| Crystal | Symmetry | System | Functional | Remark | Volume [Å³ per atom] | lab value |
|---|---|---|---|---|---|---|
| tetragonal MoPd₈ | I4/mmm, tetragonal | biaxially strained by -1.5% in the (001) plane | r2SCAN | - | 14.7 | - |
| W6Cu7 | R-3m | +1% uniaxial strain along [1-100] | r2SCAN | - | 13.3 | - |
| orthorhombic Zr₅Tl | Cmmm, orthorhombic | biaxially strained by +0.8% in the (010) plane | PBEsol | - | 22.0 | - |
| monoclinic C₂H₃AuClN | P2₁/m, monoclinic | pressurized to 0.5 GPa | rVV10 | - | 13.5 | - |
| tetragonal C₄H₁₂Cl₂CoN₂₀ | P4nc, tetragonal | - | r2SCAN | - | 10.0 | volume = 10.23 Å³/atom (153 K, diffraction) |
| triclinic ordered RuAsTe₀.₅Se₀.₅ | P1̄, triclinic | pressurized to 2 GPa | r2SCAN | - | 18.7 | - |
| rhombohedral Ca₂BiI | R3̄m, rhombohedral | ordered P2/m structure with 50% unlike-atom pairs | r2SCAN | - | 36.0 | - |
| tetragonal ordered LaAs₀.₅Sb₀.₃₇₅P₀.₁₂₅ | I4/mmm, tetragonal | under uniaxial strain of +4.5% in the [001] direction | r2SCAN | - | 32.6 | - |
| Na6AsPS8 | Pm | +1% uniaxial strain along [001] | PET-OMAD-S (machine-learned potential) | - | 26.4 | - |
| Nb2SeS | Pmm2 | Pmm2 order with 50% unlike pairs | PBEsol | - | 16.3 | - |
| Li2InAlSSe3 | P1 | - | PET-OMat-S (machine-learned potential) | - | 24.4 | - |
| NaSbV4O12 | P-1 | - | PBEsol | - | 14.2 | - |
| MgHgZn3Te5 | Imm2 | - | PET-MAD-S 1.6 (machine-learned potential) | - | 30.8 | - |
| tetragonal SrMg₆Al₂ | P4/mmm, tetragonal | - | PBEsol | - | 24.0 | - |
| orthorhombic MoTlO₄ | Cmmm, orthorhombic | - | BEEF-vdW | - | 13.6 | - |
| monoclinic Bi₃SbSe₂Te₄ | Pm, monoclinic | - | PET-MAD-S 1.6+D3(BJ) (machine-learned potential) | - | 32.2 | - |
| Cu3N | Pm-3m | - | PBEsol+U | - | 13.8 | volume = 13.87 Å³/atom (diffraction) |
| rhombohedral elemental silver (Ag) | R3̄m, rhombohedral | - | r2SCAN | - | 17.3 | Ag (Fm-3m): volume = 16.87 Å³/atom (diffraction) |
| hexagonal W₂MoSe₆ | P6̄m2, hexagonal | biaxially strained by -0.75% in the (0001) plane | HSE06+D3 | - | 20.5 | - |
| monoclinic TaMo₂PtSe₈ | P2/m, monoclinic | - | rev-vdW-DF2 | - | 21.2 | - |
| CuCdGaS3 | Cc | P1 order with 71% unlike pairs | SevenNet-0 (machine-learned potential) | - | 21.3 | - |
| Ni7Ge | P-6m2 | - | r2SCAN | doubtful | 10.8 | - |
| monoclinic ordered HgS₀.₂₅Se₀.₂₅Te₀.₅ | C2/m, monoclinic | - | PBEsol | - | 24.4 | - |
| Sr2Ag2Bi2Se3S3 | Pm | - | PBEsol | - | 25.2 | - |